Calculated properties

formula  space group  system  functional  remark  result  measured
HgFI  No. 115  -  HSE06@PBE  -  theoretical minimum direct energy gap 1.446 eV  -
simple cubic As  -  -  WC  -  V/N 19.6 Å^3/atom  As (R-3m): volume = 21.33 Å³/atom (78 K, diffraction)
In2AlGaSSe3  P3m1  +1.6% uniaxial strain along [1-100]  PBE+D3(BJ)  -  harmonic mean of the directional hole effective masses 0.224 m0; strain energy per atom 1.354 meV atom⁻¹; uniaxial stress σ (positive in tension) 1.085 GPa  -
NbNaSe2  No. 194  +2.4% biaxial strain in the (0001) plane  DFT (LDA)  -  harmonic mean of the directional hole effective masses 0.702 m0  -
Ni13Y3B2  No. 191  at 1.5 GPa  DFT-PBEsol  -  relative volume change -0.864 %  -
ZnMg3N  No. 221  -  DFT-PBE  without LO-TO splitting  highest-frequency Γ mode without LO–TO splitting 484 cm^-1  -
Pb3SnC2Ge2  No. 25  -  r²SCAN+rVV10  -  DOS near E_F (about ±0.2 eV) 0.246 states/eV per atom  -
TiHfZrSr3O9  No. 38  at 20 GPa  DFT (LDA)  -  harmonic mean of the directional hole effective masses 1.289 m0  -